1. rhombohedral RhAl$_{3}$S$_{6}$ [R-3], -0.8% [0001] uniaxial strain: HSE06 calculated band gap 1.9 eV
2. gurimite (Ba$_{3}$V$_{2}$O$_{8}$), +0.75% [1-100] uniaxial strain: HSE06 calculated band gap 5.4 eV [expt.: unstrained Ba3V2O8 (R-3m): band gap = 3.57 eV (powder, UV-vis diffuse reflectance)]
3. rhombohedral SrIrCuZn [R3m], -1.5% [1-100] uniaxial strain: r2SCAN calculated band gap 0.0 eV
4. tetragonal Cs$_{3}$RbTeHI [I4mm]: HSE06 calculated band gap 2.8 eV
5. monoclinic ordered ScCuSTe$_{0.5}$Se$_{0.5}$ [Cm]: GAM calculated band gap 0.6 eV
6. ZnWO4 [I41/a]: HSE06 calculated band gap 3.8 eV
7. β-MoGe$_{2}$, -0.8% [001] uniaxial strain: WC calculated band gap 0.0 eV [expt.: unstrained MoGe2 (phase not stated): band gap = 0 eV (metallic, no gap)]
8. tetragonal Cu$_{2}$SiO$_{4}$ [I-42d], +0.8% (001) biaxial strain: PBEsol calculated band gap 0.0 eV
9. tetragonal Ga$_{2}$S$_{2}$Se [I4$_{1}$md]: HSE06 calculated band gap 3.5 eV
10. monoclinic Sn$_{3}$S$_{4}$Se$_{2}$ [C2/m]: HSE12 calculated band gap 1.9 eV
11. trigonal ordered Mg$_{0.5}$Cd$_{0.5}$S$_{0.5}$Se$_{0.5}$ [P3m1]: HSE06@PBE calculated band gap 2.7 eV
12. orthorhombic SiC [Imm2], +0.8% (100) biaxial strain: GW (G₀W₀@r2SCAN) calculated band gap 1.3 eV [expt.: unstrained SiC (4H, P63mc): band gap = 3.26 eV (300 K)]
13. 1T-SnSe2 [P-3m1], at 4 GPa: DD-r2SCANH calculated band gap 0.9 eV [expt.: SnSe2 (1T layered hexagonal (trigonal), P-3m1) at ambient pressure: band gap = 1.0 eV (optical absorption)]
14. rhombohedral ordered Cd$_{0.4}$Hg$_{0.4}$Zn$_{0.2}$S [R3m], +0.75% (0001) biaxial strain: DD-RSH-CAM calculated band gap 1.4 eV
15. monoclinic ZnTa$_{2}$O$_{6}$ [C2/m], in the CdTa$_{2}$O$_{6}$ lattice: r2SCAN calculated band gap 4.4 eV [expt.: unstrained ZnTa2O6 (Pbcn): band gap = 4.36 eV]
16. monoclinic KNa$_{2}$SbSeS$_{3}$ [Cm]: HSE06 calculated band gap 3.0 eV